orthorhombic Ba₂TaO₃N (Immm) was studied in HSE06 hybrid DFT, where its calculated minimum direct band gap equals 1.87 eV and its ρ equals 7.62 g/cc.
tetragonal silver orthosilicate (P4₂/n) was studied in HSE06 hybrid DFT, where its calculated minimum direct band gap equals 2.40 eV.
Within PBE0, orthorhombic lithium rubidium sulfate (Pna2₁) is found to have a calculated minimum direct band gap of 7.83 eV, a ρ of 2.92 g/cc and a decomposition energy (negative if stable) of -13 meV atom⁻¹.
As measured, LiLuF4 (I41/a) has a band gap of 11.0 eV (scheelite). Within HSE06 hybrid DFT, tetragonal lithium lutetium fluoride (I4₁/a) is found to have a calculated minimum direct band gap of 10.12 eV.
tetragonal LiMn₂AgAs₂ (P4₂22) was studied in HSE06 hybrid DFT, where its calculated minimum direct band gap equals 1.28 eV and its ρ equals 5.34 g/cc.
Within r2SCAN meta-GGA, monoclinic Ba₂AuAs (P2₁/m) is found to have a calculated minimum direct band gap of 0.83 eV.
Within HSE06 hybrid DFT, KInI2 (R-3m) is found to have a calculated minimum direct band gap of 3.13 eV.
Within PBE+U, tetragonal Ba₂BiCoO₆ (I4/mmm) is found to have a calculated minimum direct band gap of 0.50 eV.
orthorhombic Sr₃CeS₇ (Imm2) was studied in HSE06 hybrid DFT, where its calculated minimum direct band gap equals 2.04 eV.
orthorhombic CaMg₇Te₁₆O₄₀ (P222) was studied in HSEsol, where its calculated minimum direct band gap equals 4.61 eV, its calculated Eg^SOC equals 4.56 eV, its ρ equals 5.12 g/cc and its decomposition energy (negative if stable) equals 8 meV atom⁻¹.
Experiment gives CsTaN2 (Fd-3m) a band gap of 2.2 eV (powder, diffuse reflectance). Within r2SCAN+rVV10, filled beta-cristobalite-type CsTaN2 (Fd-3m) is found to have a calculated minimum direct band gap of 2.55 eV.
orthorhombic AlNbCl₈ (Cmcm) was studied in HSE06 hybrid DFT, where its calculated minimum direct band gap equals 3.29 eV.
tetragonal Cs₂Tl₃Mg₂F₉ (I4/mmm) was studied in HSE06 hybrid DFT, where its calculated minimum direct band gap equals 4.94 eV.
rhombohedral InSeF (R3m) was studied in HSE06 hybrid DFT, where its calculated minimum direct band gap equals 0.97 eV.
Within HSE06 hybrid DFT, KLiSi2O5 (P21) is found to have a calculated minimum direct band gap of 6.71 eV.
Within r2SCAN+U, monoclinic KFeCr₂O₈ (C2/m) is found to have a calculated minimum direct band gap of 2.24 eV.
monoclinic FeWCl₆ (C2/c) was studied in r2SCAN+U+rVV10, where its calculated minimum direct band gap equals 1.54 eV.
Within HSE06 hybrid DFT, tetragonal K₂TlTaS₄ (I-42m) is found to have a calculated minimum direct band gap of 3.47 eV.
Cd4Te3Se (I-42m) was studied in HSE06 hybrid DFT, where its calculated minimum direct band gap equals 1.42 eV, its ρ equals 5.60 g/cc and its decomposition energy (negative if stable) equals 7 meV atom⁻¹.
Within r2SCAN+D3, PBr3Cl14 (R3) is found to have a calculated minimum direct band gap of 2.01 eV.
cubic TaRuSb (F-43m) was studied in HSE06 hybrid DFT, where its calculated minimum direct band gap equals 2.61 eV.
Within HSE06 hybrid DFT, tetragonal tungsten oxytribromide (P4₂/mnm) is found to have a calculated minimum direct band gap of 1.02 eV.
Experiment gives CuAlSe2 (I-42d) a band gap of 2.7 eV. chalcopyrite CuAlSe2 (I-42d) was studied in HSE06 hybrid DFT, where its calculated minimum direct band gap equals 2.30 eV.
Within HSE06 hybrid DFT, spinel magnesium indium selenide is found to have a calculated minimum direct band gap of 1.83 eV.
monoclinic Si₄BiAs₅ (Cm) was studied in HSE06 hybrid DFT, where its calculated minimum direct band gap equals 1.57 eV.
Within r2SCAN meta-GGA, tetragonal Cu₃O₂ (I-42d) is found to have a calculated minimum direct band gap of 0.32 eV.
rhombohedral PbHfF₆ (R-3) was studied in DFT (PBE), where its calculated minimum direct band gap equals 5.59 eV.
Within r2SCAN+U, tetragonal CuMnCrO₄ (P4₁22) is found to have a calculated minimum direct band gap of 0.24 eV.
monoclinic SrMn₃O₄ (P2₁/m) was studied in r2SCAN+U, where its calculated minimum direct band gap equals 1.29 eV.
Within HSE06 hybrid DFT, monoclinic CH₃BF₂ (P2₁/m) is found to have a calculated minimum direct band gap of 9.05 eV.
monoclinic LiZnBO₃ (Cc) was studied in HSE06 hybrid DFT, where its calculated minimum direct band gap equals 5.77 eV, its ρ equals 3.50 g/cc and its decomposition energy (negative if stable) equals -8 meV atom⁻¹.
Within r2SCAN+rVV10, trigonal Bi₂Th₃O₇Te₂ (P-3m1) is found to have a calculated minimum direct band gap of 1.49 eV.